DFT results

Al<sub>5</sub>N<sub>3</sub>O<sub>3</sub> [Pmm2, #25] | MACE-MPA-0 (machine-learned potential) | volume: 12 Å³/atom
NbAgCo3Ni [R3m], +1.5% biaxial strain in the (0001) plane | CHGNet 0.3.0 (machine-learned potential) | volume: 13 Å³/atom
Ga<sub>2</sub>BP<sub>3</sub> [I-4m2, #119] | LDA | mean electron effective mass: 0.32 m_e
Ca2SeTe [P-6m2] | HSE06 | volume: 36 Å³/atom
Ti<sub>3</sub>ZnGa<sub>3</sub>Ge<sub>2</sub> [P-62m, #189], fixed Sc<sub>3</sub>ZnGa<sub>3</sub>Ge<sub>2</sub> cell | rSCAN | theoretical band gap: 0.0 eV
Na2TlPSe4 [I-42m] | PBEsol (remark: without LO-TO splitting) | highest zone-center phonon frequency: 411 cm-1
Ta<sub>2</sub>H [I4<sub>1</sub>/amd, #141] | PBEsol | density of states within about 0.4 eV of the Fermi level: 0.517 states/eV per atom
MoAgPt [I4mm, #107] | PBEsol | volume: 15 Å³/atom
D022 TaAl3 [I4/mmm], -1% biaxial strain in the (001) plane | r²SCAN | volume: 15 Å³/atom; vs experiment: unstrained TaAl3 (I4/mmm): volume 15.75 Å³/atom (293 K, diffraction)
CaZnAsF [P4/nmm, #129] | PBEsol (remark: doubtful) | static dielectric constant: 20
CdAg<sub>5</sub> [P4/mmm, #123] | PBEsol | resistivity times mean free path, ρλ (along c): 9.766 10⁻¹⁶ Ω m²
PdAuIn<sub>2</sub> [P-3m1, #164], -1.5% (0001) biaxial strain | r²SCAN (remark: without LO-TO splitting) | highest zone-center phonon frequency: 182 cm-1
RuCoPbO<sub>6</sub> [P312, #149], at 4 gigapascals | HSEsol (remark: doubtful) | theoretical band gap: 1.1 eV
B2 MnPd, -1% (110) biaxial strain | mBEEF (remark: not the ground state; doubtful) | mean Fermi velocity: 5.493 10⁵ m/s
BaSbAsO<sub>6</sub> [P312, #149] | rev-vdW-DF2 (remark: doubtful: it includes the strain energy of another functional's geometry) | formation energy: -2.0 eV/atom
MgGeO<sub>3</sub> [C2/m, #12] | SCAN+rVV10 (remark: doubtful: it includes the strain energy of another functional's geometry) | formation energy: -2.4 eV/atom; vs experiment: MgGeO3 (phase not stated): formation enthalpy -1208.3 kJ/mol (298 K)
Rb2AuAgTe2 [C2/m], on the lattice of Rb2AuAgSe2 | r²SCAN (remark: without LO-TO splitting) | highest zone-center phonon frequency: 234 cm-1
Ti<sub>2</sub>ZnGe<sub>3</sub> [Amm2, #38], -1% (100) biaxial strain | r²SCAN | lowest optical phonon at the zone centre (negative if imaginary): 92.90 cm⁻¹
CoAg<sub>5</sub> [Cmmm, #65], fixed PtAg<sub>5</sub> cell | r²SCAN | density of states within about 0.2 eV of the Fermi level: 0.294 states/eV per atom | spin polarisation near the Fermi level: -10.07 % | largest spin moment on one atom: 2.050 μB
ScSnTe3 [P-31m] | r2SCAN+D3(BJ) | density: 5.438 g/cm³ | mean distance to the nearest neighbour: 2.793 Å | lattice constant a: 7.268 Å | lattice constant c: 7.297 Å | mean distance from the Sn site to its 4 nearest neighbours: 2.747 Å
ZnLaScCd [F-43m, #216] | r²SCAN | lowest optical phonon at the zone centre (negative if imaginary): 85.47 cm⁻¹
Cs<sub>6</sub>OTe<sub>2</sub> [P-3m1, #164] | PBEsol+D4 | lowest optical phonon at the zone centre (negative if imaginary): 20.99 cm⁻¹ | mean electronic relative permittivity: 4.728 | long-wavelength refractive index (mean over directions): 2.175 | birefringence (extraordinary less ordinary index): 0.014
BP [R-3m, #166] | r²SCAN | volume: 12 Å³/atom; vs experiment: BP (F-43m): volume 11.68 Å³/atom (diffraction)
KInS<sub>2</sub> [R-3m, #166] | PET-OMAD-S (machine-learned potential) | volume: 23 Å³/atom; vs experiment: KInS2 (C2/c): volume 27.91 Å³/atom (diffraction)